Calculated properties

Within r2SCAN+rVV10, the (301) surface of La3PtSn (Pnma) is found to have a surface energy of 0.92 J/m2.
the ThCu$_{3}$(001) surface (Pmmn) (slab: large) was studied in r²SCAN, where its adsorption energy of F by r2SCAN equals -2.913 eV.
the Mg$_{8}$Pt$_{4}$B(111) surface (Fd$\bar{3}$m) was studied in RPBE, where its adsorption energy of N by RPBE equals -0.18 eV.
FeNi12Si3 (P4/mmm) was studied in r²SCAN, where its density equals 8.33 g/cm³, its energy above competing phases equals 12 meV/atom, its cohesive energy equals 5.00 eV/atom and its states at Fermi level equals 0.51 per eV per atom.
Within r2SCAN+rVV10, the (010) surface of KVO3 (Pbcm) is found to have a surface energy of 0.44 J/m2.
A single tin impurity atom in Fe$_{3}$Ir$_{2}$ (C2/m) was studied in r²SCAN, where its heat of solution of Sn equals 0.51 eV, its heat of solution of Sn at saturation equals 0.82 eV and its change of volume by one atom of Sn equals 8.3 Å³.
Er2Rh12Ge7 (P-6) was studied in r²SCAN, where its volume equals 15.5 Å³/atom.
Mg$_{24}$Zn$_{4}$Ni$_{3}$SnO$_{32}$ (I4/mmm) was studied in r2SCAN+U, where its density equals 4.49 g/cm³, its energy above competing phases equals 82 meV/atom and its states at Fermi level equals 0.02 per eV per atom.
Within the study of adsorption in HSE06 (starting from r2SCAN's structures), the Ca$_{2}$Sn$_{3}$O$_{8}$(100) surface (C2/m) is found to have an adsorption energy of H2O by HSE06 of -0.90 eV.
the Ca$_{2}$LaFe$_{2}$GaO$_{8}$(010) surface (Pmc2$_{1}$) (slab: large) was studied in the study of adsorption in HSE06+D4 (starting from r2SCAN's structures), where its adsorption energy of OH by HSE06+D4 equals 0.08 eV.
Within r²SCAN, ZrPd$_{2}$Si$_{2}$ (I4/mmm) is found to have a volume of 15.8 Å³/atom.
Within r2SCAN+rVV10, Bi$_{5}$Al$_{3}$Br$_{12}$ (R$\bar{3}$c) is found to have a shear modulus of 5 GPa and a Young's modulus of 15 GPa.
the TiOsGe(110) surface (Ima2) was studied in learned potential, on a structure that it relaxed and DFT didn't, where its adsorption energy of CO by a learned potential, on a structure that it relaxed and DFT didn't equals -2.49 eV.
ZrIrZn (Cmcm) was studied in r2SCAN, for its lowest face, where its surface energy equals 1.69 J/m² and its work function equals 3.90 eV.
SiS2 (P21/c) was studied in r2SCAN+rVV10, where its formation energy equals -0.75 eV/atom. Experiment gives SiS2 (Ibam) a formation enthalpy of -250 kJ/mol (298 K, thermochemical tables).
The (201) surface of Sm2Cu2Tl (P4/mbm) was studied in r²SCAN (remark: on (201), O next to Sm, H to Cu and Sm), where its barrier to splitting adsorbed H2O in r2SCAN equals 0.34 eV and its energy of H2O's fragments side by side in r2SCAN equals -2.43 eV.